First-principles data

* WMoS2Se2 in P3m1, +0.75% biaxial strain in the (0001) plane: r2SCAN+rVV10 computed smallest direct gap 1.481 eV [lab value: WMoS2Se2 (alloy, P63/mmc): optical gap = 1.74 eV (nanostructure, UV-Vis absorbance)]